Computed values

## Fe3PtNi8 [Pmmm], +1.5% biaxial strain in the (001) plane
MACE-MPA-0 (machine-learned potential) results
cell volume per atom: 11.8 Å3/atom

## Zn₃P₂ [Pn-3m, #224]
PET-OMat-S (machine-learned potential) results
ΔE_f: -0.02 eV per atom
experiment: Zn3P2 (tetragonal, P42/nmc): formation enthalpy = -159 kJ/mol, or -0.3296 eV/atom (298 K)

## ordered Sb₂S₁.₅Se₁.₅ [P2₁/m, #11], ε_biax = -0.5% in the (001) plane
DFT-HSE06 results
computed direct gap E_g,dir: 1.551 eV
experiment: Sb2S1.5Se1.5 (alloy, Pnma): band gap = 1.33 eV (nanostructure, optical absorption)

## ZrHfSi₂O₈ [I-4m2, #119], ε_biax = +4.5% in the (001) plane
HSE03 results
computed electronic band gap: 5.96 eV

## ordered In₀.₅Al₁.₅O₃ [Cm, #8]
LAK results
reciprocal of the direction-averaged inverse hole effective mass: 5.046 m₀

## Fe₂K₇CsO₆ [C2/m, #12]
PBE+U results
maximum site-projected spin moment: 3.690 Bohr magnetons

## SbNbO₄ [Cmmm, #65]
DFT-PBEsol results
cell volume per atom: 13.3 Å3/atom
experiment: SbNbO4 (Pna21): volume = 13.47 Å³/atom (diffraction)

## Sc₂GaN₃ [P-3m1, #164]
DFT-PBEsol results
computed direct gap E_g,dir: 1.930 eV

## ordered In₀.₅Ga₀.₅N [P-4m2, #115], under +3.6% shear between [110] and [001]
GFN1-xTB (tight binding) results
E_strain: 3.033 meV per atom
shearing stress (τ): 1.816 GPa

## β-Si₃N₄ [P6₃/m, #176]
GFN1-xTB (tight binding) results
cell volume per atom: 11.3 Å3/atom
experiment: volume = 10.39 Å³/atom (200 K, diffraction)

## SmNi9In2 [P4/mbm]
DFT-PBE results
ΔE_f: -0.21 eV per atom

## PbGe₉ [Imm2, #44], under uniaxial strain of -4.5% in the [100] direction, other dimensions fixed
DFT-PBE results
average DOS within approximately ±0.2 eV of the Fermi level: 0.079 states/eV per atom
E_strain: 17.96 meV per atom
uniaxial stress (tension positive): -5.248 GPa

## Mg₃Hg₂S₄Se [R3m, #160], ε_biax = -1% in the (0001) plane
DFT-PBEsol results
unit cell dimension a: 4.075 Å
lattice constant c: 50.37 Å
crystallographic density D_x: 4.686 g/cm³
mean distance to the closest neighbouring atom: 2.486 Å
shortest Hg–neighbor distance in the first coordination shell: 2.514 Å
longest center-to-vertex distance in the Hg coordination polyhedron: 2.607 Å

## NbTaTiC₃ [I4mm, #107], ε_biax = +1.6% in the (001) plane
DFT-r2SCAN results
average DOS within approximately ±0.2 eV of the Fermi level: 0.324 states/eV per atom
E_strain: 11.83 meV per atom
avg. in-plane stress (+ = tension): 10.56 GPa

## wurtzite CdS, ε_biax = +2% in the (0001) plane
Stillinger-Weber (force field) results
E_strain: 8.288 meV per atom
avg. in-plane stress (+ = tension): 2.602 GPa

## KNaO [F-43m], at 20 GPa
HSE06@PBE results
computed electronic band gap: 4.27 eV